DFT results

With r²SCANh, we obtain for cubic perovskite CsCaH<sub>3</sub> a computed least direct gap of 4.31 eV, a density of 3.00 g/cm³ and an energy above competing phases of 5 meV/atom. With DFT-PBEsol, we obtain for orthorhombic Nd<sub>2</sub>Ti<sub>3</sub>O<sub>8</sub>I<sub>2</sub> (Pbcn) (remark: 4f levels left out) a computed least direct gap of 1.79 eV. Calculations on monoclinic AlTaO<sub>4</sub> (C2/m) with DFT-HSE06 yield a computed least direct gap of 6.11 eV. Calculations on tetragonal MgGeAs<sub>2</sub> (I-42d) with DFT-HSE06 yield a computed least direct gap of 1.51 eV. With DFT-HSE06, we obtain for orthorhombic Ba<sub>2</sub>CdS<sub>3</sub> (Pnma) a computed least direct gap of 3.16 eV. Calculations on rhombohedral Ba<sub>7</sub>Hf(BO<sub>3</sub>)<sub>6</sub> (R-3) with DFT-HSE06 yield a computed least direct gap of 6.06 eV. With DFT-HSE06, we obtain for cuspidine-type Gd<sub>4</sub>Ga<sub>2</sub>O<sub>9</sub> a computed least direct gap of 5.23 eV. Measurements on SbI3 (R-3) find a band gap of 2.2 eV. Calculations on rhombohedral SbI3 (R-3) with DFT-HSE06 yield a computed least direct gap of 2.61 eV. Calculations on chalcopyrite BeSnN<sub>2</sub> with DFT-HSE06 yield a computed least direct gap of 2.45 eV and a computed band gap with spin-orbit coupling of 2.44 eV. With r²SCAN+U, we obtain for Ba2SrY2Cu2PtO10 (C2/m) a computed least direct gap of 2.00 eV. Calculations on tetragonal NaZn<sub>2</sub>InTe<sub>4</sub> (I-42m) with DFT-HSE06 yield a computed least direct gap of 1.92 eV. Calculations on tetragonal AgIn<sub>3</sub>P<sub>2</sub>Se<sub>2</sub> (P-4m2) with DFT-HSE06 yield a computed least direct gap of 0.94 eV. In experiments on BiCuOS (P4/nmm), the band gap is 1.07 eV (powder, infrared diffuse reflectance). Calculations on tetragonal BiCuOS (P4/nmm) with DFT-HSE06 yield a computed least direct gap of 1.55 eV. Measurements on SrTiN2 (P4/nmm) find a band gap of 1.63 eV (polycrystal, optical absorption edge). Calculations on tetragonal SrTiN<sub>2</sub> (P4/nmm) with DFT-HSE06 yield a computed least direct gap of 1.96 eV and a computed band gap with spin-orbit coupling of 1.94 eV. Experiment gives CaCd2P2 (P-3m1) a band gap of 1.58 eV (powder, photoluminescence). With DFT-HSE06, we obtain for trigonal CaCd<sub>2</sub>P<sub>2</sub> (P-3m1) a computed least direct gap of 1.60 eV. With DFT-HSE06, we obtain for rhombohedral LaAgO<sub>2</sub> (R-3m) a computed least direct gap of 4.28 eV.